DFT results

- monoclinic PbRuSr2O6 [C2/m]: DFT (PBE) magnetization M 0.20 μ_B/atom
- TiSi, (010) film, about 7 Å thick, with Cu for the outermost Si: r2SCAN meta-GGA magnetization M 0.32 μ_B/atom
- rhombohedral CoRh [R-3m]: DFT (PBE) magnetization M 1.25 μ_B/atom
- Mo2WFe3Ge2 [Pmm2]: rSCAN magnetization M 0.93 μ_B/atom
- CoPd3Ni2 [C2/m], (100) surface, 6.4 Å film: DFT-LDA magnetization M 0.74 μ_B/atom
- rhombohedral NiPd [R-3m]: DFT (PBEsol) magnetization M 0.53 μ_B/atom
- orthorhombic AgCoFe2(1 1 0) slab [Pmmm], film 6.4 angstroms in thickness: DFT (PBE) magnetization M 1.84 μ_B/atom
- Ni: vdW-DF-cx magnetization M 0.61 μ_B/atom; vs experimental value: saturation moment per atom 0.6 μB (bulk)
- tetragonal RuHfSr2O6 [I4/m]: DFT (PBEsol) magnetization M 0.20 μ_B/atom
- spinel Cr2ZnS4 [Fd-3m]: r²SCAN+rVV10 magnetization M 0.86 μ_B/atom; vs experimental value: saturation moment per atom 0.8571 μB (single crystal, in a saturating field, 1.5 K, pulsed-field magnetisation)
- Fe2CoNi [P4/mmm], (110) surface, 4.1 Å film: DFT (PBEsol) magnetization M 2.06 μ_B/atom
- Co3Fe [Pm-3m], (111) surface, 4.0 Å film: DFT (PBEsol) (remark: doubtful) magnetization M 1.90 μ_B/atom